1. Nb3In [Pm-3n]: PET-OMAD-S (machine-learned potential) volume 18.2 Å³/atom [lab value: volume = 18.64 Å³/atom (diffraction)]
2. Bi1 Hg1 Li1 Mg1 [F-43m]: DFT (LDA) volume 21.4 Å³/atom
3. LaGaOS2 [Pca21]: DFT-PBEsol volume 19.5 Å³/atom
4. Cd1 In2 O6 Zn2 [R3m], external pressure of 10 GPa: DFT-r2SCAN volume 12.6 Å³/atom
5. Ag1 Mo6 Ru1 [Pm-3]: DFT-PBEsol volume 15.2 Å³/atom
6. Cs1 I1 O1 S2 [Cm]: DFT-HSE06 volume 31.6 Å³/atom
7. β-molybdenum monoboride, (010) plane strained biaxially by +0.5%: DFT (LDA) volume 10.1 Å³/atom [lab value: unstrained MoB (I41/amd): volume = 10.23 Å³/atom (diffraction)]
8. Mo1 Si2 W1 [P4mm]: DFT-HSE06 volume 13.8 Å³/atom
9. O6 Ru2 Sr1 [P-31m]: DFT-r2SCAN volume 13.6 Å³/atom
10. Ca1 Ga1 Ti1 Zn1 [F-43m]: MACE-MPA-0 (machine-learned potential) volume 19.5 Å³/atom
11. Cs4Na4PoTe3 [I4mm]: DFT-PBEsol volume 39.7 Å³/atom
12. W3MoAl2C2 [P3m1]: r²SCAN+SOC volume 13.2 Å³/atom
13. stannite Cu2HgGeS4 [I-42m]: DFT-r2SCAN volume 19.9 Å³/atom [lab value: volume = 19.84 Å³/atom (diffraction)]
14. Cl2 O2 Pb2 Zn1 [C2/m]: DFT (LDA) volume 18.7 Å³/atom
15. Re1 Ti2 V9 [Cmmm], (010) plane strained biaxially by +1%: DFT-HSE06 volume 13.9 Å³/atom
16. Cu1 Hf1 Zn1 [P-6m2]: MS0 volume 15.2 Å³/atom
17. TaAs [I41md]: DFT-r2SCAN volume 17.3 Å³/atom
18. Ba3Mg2As4 [C2/m], at 6 GPa: DFT-r2SCAN volume 26.6 Å³/atom
19. 4H-zinc monosulfide: r²SCAN+D3(BJ) volume 19.3 Å³/atom [lab value: volume = 19.81 Å³/atom (4-layer polytype, diffraction)]
20. Al2 In2 P1 Sb3 [P-4m2]: DFT-PBEsol volume 29.4 Å³/atom
21. niobium(II) oxide [Pm-3m]: HSE12s volume 12.2 Å³/atom [lab value: volume = 12.44 Å³/atom (diffraction)]
22. chalcopyrite copper thiogallate, -3% [110] uniaxial strain: DFT-r2SCAN volume 18.3 Å³/atom [lab value: unstrained CuGaS2 (I-42d): volume = 18.75 Å³/atom (diffraction)]
23. Al1 Cu2 Ti1 [F-43m]: DFT-PBEsol volume 13.3 Å³/atom [lab value: Al1 Cu2 Ti1 (Fm-3m): volume = 13.66 Å³/atom (diffraction)]
24. Pt2 Zr3 [P-3m1]: MS-B86bl volume 21.3 Å³/atom